Calculated properties

In experiments on BeSiN2 (Pna21), the volume is 8.36 Å³/atom (diffraction). orthorhombic BeSiN2 was studied in B3LYP, where its V/N equals 8.4 Å3/atom.

Experiment gives LaVO4 (P21/c) a volume of 13.91 Å³/atom (diffraction). Within PBE+D3, LaVO4 (P21/c) is found to have a V/N of 13.9 Å3/atom.

Within LAK, hexagonal Laves phase NbFe2 is found to have a V/N of 14.7 Å3/atom.

Within optB88-vdW, ScAg2 (I4/mmm) is found to have a V/N of 18.8 Å3/atom.

Within revPBE+D3, LaFe4Sb12 (Im-3) is found to have a V/N of 21.5 Å3/atom.

Ba3Sr2Ti5O15 (C2/m) was studied in r2SCAN meta-GGA, where its V/N equals 12.4 Å3/atom.

Within revPBE+D3, HgCr2S4 (Fd-3m) (remark: D3 may have made this false) is found to have a V/N of 18.9 Å3/atom.

Within MS2, MnGeAs2 (I-42d) is found to have a V/N of 22.9 Å3/atom.